Task: estimate the r²SCAN+rVV10 result for CoGa2 (#123) (under biaxial strain of -2% in the (110) plane).
Answer: volume 14.2 Å³ per atom

Task: estimate the HISS+SOC result for TiMo3Si2C6 (P3m1) (-1.5% uniaxial strain along [0001]).
Answer: volume 11.6 Å³ per atom

Q: What does PBEsol give for CaBi2HfO6 (#146) (under biaxial strain of -1.2% in the (0001) plane)?
A: The volume is 14.5 Å³ per atom.

Q: What does r2SCAN give for YGaAl2 (P4/mmm)?
A: The volume is 19.0 Å³ per atom.

Q: What does r2SCAN give for CuSbS (#12) (3 GPa)?
A: The volume is 20.3 Å³ per atom.

Q: What does optB88-vdW give for HfSi2GeO8 (#35) (4.5 GPa)?
A: The volume is 9.4 Å³ per atom.

Task: estimate the HSE06 result for Li2MnSnSe4 (#82).
Answer: volume 25.7 Å³ per atom

Q: What does LAK give for B2 ruthenium aluminide (#221)?
A: The volume is 13.6 Å³ per atom.
In the lab, it shows a volume of 13.39 Å³/atom (diffraction).

Q: What does PET-OMAD-S (machine-learned potential) give for K2HgGeSe4 (#121)?
A: The volume is 26.9 Å³ per atom.

Task: estimate the HISS result for W3V (Fm-3m).
Answer: volume 15.0 Å³ per atom

Q: What does PBEsol give for AgZnAlSe3 (#8)?
A: The volume is 23.5 Å³ per atom.

Q: What does PET-OMAD-S (machine-learned potential) give for KIn2Cu3P2 (R-3m)?
A: The volume is 19.3 Å³ per atom.

Q: What does HSE06+D3(BJ) give for Sn3S2Se4 (#156) (-1% axial strain in the [0001] direction)?
A: The volume is 23.5 Å³ per atom.

Task: estimate the r2SCAN result for Nb2S5 (#15).
Answer: volume 23.0 Å³ per atom

Q: What does LDA give for L21 TiCo2Ge (under biaxial strain of +1% in the (110) plane)?
A: The volume is 11.8 Å³ per atom.

Task: estimate the r2SCAN result for KClF6 (#148) (+2.25% axial strain in the [11-20] direction).
Answer: volume 14.2 Å³ per atom

Task: estimate the r2SCAN result for YTlSe2 (R-3m).
Answer: volume 29.2 Å³ per atom

Task: estimate the r²SCAN+rVV10 result for Lu2PbBr2 (#166).
Answer: volume 29.7 Å³ per atom

Q: What does PET-MAD-S 1.6 (machine-learned potential) give for ordered CdS0.5Se0.25Te0.25 (#82)?
A: The volume is 28.5 Å³ per atom.

Q: What does HSE06 give for CaLaTi2O6 (#155)?
A: The volume is 11.6 Å³ per atom.

Task: estimate the LDA result for K2NaIrH6 (#225) (under biaxial strain of -1.6% in the (110) plane).
Answer: volume 11.9 Å³ per atom

Q: What does PET-OMat-S (machine-learned potential) give for Ta2HfSi6 (#21)?
A: The volume is 15.2 Å³ per atom.

Q: What does r2SCAN give for Na2HgSiS2Se2 (#42)?
A: The volume is 26.3 Å³ per atom.

Task: estimate the BEEF-vdW result for SbInSe2 (Cm).
Answer: volume 30.4 Å³ per atom